Computed values

## trigonal CdCl2 (P-3m1)
DD-RSH-CAM results
theoretical Eg: 6.4 eV
experiment: CdCl2 (R-3m): band gap 6.4 eV (single crystal, near-normal-incidence reflectance)

## tetragonal RbMgH2F (P4/mmm), ε_[110] = +1.5%, uniaxial
PBEsol+D4 results
theoretical Eg: 2.5 eV

## tetragonal Rh2PdAl (P4/mmm), lattice parameters set to Rh2CuAl values
WC results
theoretical Eg: 0.0 eV

## triclinic Ag2InAlS2Se2 (P1)
HSE06 results
theoretical Eg: 1.9 eV

## tetragonal Rb4KAgTe2H2 (I4/mmm)
vdW-DF2 results
theoretical Eg: 0.5 eV

## trigonal GaAl2PAs2 (P3m1)
r2SCAN results
theoretical Eg: 1.6 eV

## wurtzite BN
TPSS results
theoretical Eg: 5.3 eV
experiment: BN (h-BN, P63/mmc): band gap 6.1 eV

## tetragonal BeCN2 (I-42d), under an applied pressure of 6 GPa
r2SCAN0 results
theoretical Eg: 6.7 eV

## rhombohedral GaAlAsSb (R3m), +4.5% shear deformation between [11-20] and [0001]
PBEsol0 results
theoretical Eg: 1.1 eV

## Pb6MgSe7 (I4/mmm), on the lattice of Pb6CdSe7
HSE06 results
theoretical Eg: 1.1 eV

## orthorhombic HfGeO4 (Cmmm)
DD-PBE0 results
theoretical Eg: 3.8 eV

## tetragonal SrCdSn2P4 (I-4)
CAM-B3LYP results
theoretical Eg: 3.3 eV

## tetragonal ZrTiPt2Si2 (P-4m2)
PBEsol results
theoretical Eg: 1.0 eV

## trigonal Ca2MnI6 (P-31m)
HSE06 results
theoretical Eg: 4.1 eV

## Ba2NBr (R-3m)
HSE06 results
theoretical Eg: 1.9 eV

## tetragonal LaBi2O4Br (P4/mmm)
HSE06 results
theoretical Eg: 2.1 eV

## trigonal Zr2SnS2Se4 (P3m1), lattice parameters set to Zr2TiS2Se4 values
GW (G₀W₀@HSE06) results
theoretical Eg: 0.9 eV

## trigonal LiZrSe2 (P-3m1), +1.5% strain along [0001], no Poisson relaxation
HSEsol results
theoretical Eg: 0.0 eV

## orthorhombic CdMgSe2 (Pmc21)
PBEsol results
theoretical Eg: 1.5 eV

## tetragonal Hf3Si2 (P4/mbm), (110) in-plane biaxial strain of -2%
LAK results
theoretical Eg: 0.0 eV

## monoclinic PdPtAuCu2 (Cm), under an applied pressure of 2.5 GPa
rev-vdW-DF2 results
theoretical Eg: 0.0 eV

## tetragonal MgAg2HfTe4 (I-42m)
HSE06 results
theoretical Eg: 1.9 eV

## chalcopyrite CuGaSe2 (I-42d)
PBE0 results
theoretical Eg: 2.0 eV
experiment: band gap 1.7 eV (experimental value quoted from Samanta)

## monoclinic BaNb2O6 (C2/m), lattice parameters set to SrNb2O6 values
RS-DDH results
theoretical Eg: 5.5 eV
experiment: unstrained BaNb2O6 (C2221): band gap 3.84 eV (powder, diffuse reflectance)